Al₂PbGeI₂ (space group P3m1, no. 156) by DFT (LDA) → computed bandgap energy 0.0 eV
Hf5ZrN6 (space group P-3m1), neutral Zr-on-Hf antisite (site 2 of 3), 36-atom cell by DFT-PBE → density of electronic states g(E) within roughly 0.4 eV on either side of the Fermi level 0.309 states/eV per atom
Ga₂AlP₂As(112̄0) surface (space group P3m1, no. 156), film 4.0 angstroms in thickness by DFT-PBE → computed E_g^dir 1.986 eV
NiCuIn(112̄0) surface (space group P3m1, no. 156), film 6.5 angstroms in thickness by DFT-PBE → density of electronic states g(E) within roughly 0.2 eV on either side of the Fermi level 0.586 states/eV per atom
TiSiC2 (space group R3m), Sb substituting for Si, under -1% of biaxial strain in the (0001) plane (on the ordered crystal's own axes), 1 in 16 by DFT-PBE (remark: doubtful: it includes the strain energy of another functional's geometry) → substitutional energy 2.8 eV
WMoN₂(112̄0) surface (space group P6̄m2, no. 187), film 7.1 angstroms in thickness by r²SCAN+rVV10 → density of electronic states g(E) within roughly 0.2 eV on either side of the Fermi level 0.540 states/eV per atom
ScYO₃ (space group Cm, no. 8) by MACE-MPA-0 (machine-learned potential) → enthalpy of formation -3.6 eV atom⁻¹
SnSiO₄ (space group C222₁, no. 20) by DFT-PBEsol → enthalpy of formation -2.1 eV atom⁻¹
KNa₃Se₂ (space group C2/m, no. 12) by PBE+D3 → CBM effective mass 0.24 mₑ
C54 titanium digermanide(001) surface (space group Fddd, no. 70), film 6.6 angstroms in thickness by DFT-PBEsol → density of electronic states g(E) within roughly 0.2 eV on either side of the Fermi level 1.032 states/eV per atom
Ge₃Si₃N₈ (space group Imm2, no. 44), neutral N monovacancy (site 2 of 4), 28-atom supercell, elemental reference states by PET-MAD-S 1.6 (machine-learned potential) → ΔE_f 2.7 eV
luzonite-type AlGa₃As₄ by DFT-r2SCAN → cell volume per atom 23 Å^3/atom
GaAl₂N₃ (space group P3m1, no. 156), neutral Al monovacancy (site 4 of 4), 48-site supercell by DFT-HSE06 → computed largest spacing between adjacent energy levels near the Fermi level 1.566 eV, computed energy gap between occupied and unoccupied states 0.926 eV, total magnetic moment per cell 3 μB, largest on-site spin moment 0.533 μB [experiment: GaAl2N3 (alloy, P63mc): band gap = 4.87 eV (film, optical transmittance and reflectance)]
ZrTi₂NbN₄(112̄0) surface (space group R3m, no. 160), film 6.1 angstroms in thickness by DFT-PBE → density of electronic states g(E) within roughly 0.2 eV on either side of the Fermi level 0.524 states/eV per atom
Y₂ScAlN₄ (space group R3̄m, no. 166), neutral Sc monovacancy, 32-atom supercell, elemental reference states by DFT (LDA) → ΔE_f 10.5 eV
SnSSe (space group P6₃mc, no. 186), As dopant on a Se site, at a (0001) biaxial strain of +1.6% (ordered structure's axes), site fraction 1/8 by PBE+D3(BJ) (remark: doubtful) → total magnetic moment per cell 0.087 μB, largest on-site spin moment 0.026 μB
Pt₂Ni(0001) surface (space group P3̄m1, no. 164), film 19.4 angstroms in thickness by DFT-PBEsol → magnetic moment per atom 0.5 μB/atom
BiSb₃Sn₄O₁₄ (space group R3̄m, no. 166) by LAK (remark: doubtful: it includes the strain energy of another functional's geometry) → enthalpy of formation -1.6 eV atom⁻¹
PbSiAs₂ (space group R3m, no. 160), sheet, 2 monolayers by optB86b-vdW → computed bandgap energy 0.0 eV
TaZrCu (space group I4mm), (100) surface, 7.2 Å film by r²SCAN+SOC → computed bandgap energy 0.0 eV
gamma-indium(II) selenide (space group R3m, no. 160), sheet, layer number N = 1 by TPSS → computed bandgap energy 1.8 eV [experiment: InSe (R3m): band gap = 1.55 eV (nanostructure, 4 layers, 300 K, Photoluminescence)]
magnesium orthotellurate (space group R3̄, no. 148) by DFT-PBE → computed bandgap energy 3.0 eV
alpha-VSO5 (space group P4/n), neutral O vacancy (1-fold site), 28-atom cell, from the pure elements by DFT-PBEsol → ΔE_f 3.1 eV
InGaSe₂ (space group P3̄m1, no. 164), sheet, layer number N = 1 by PBE+D3(BJ) (remark: doubtful) → ionization potential 5.8 eV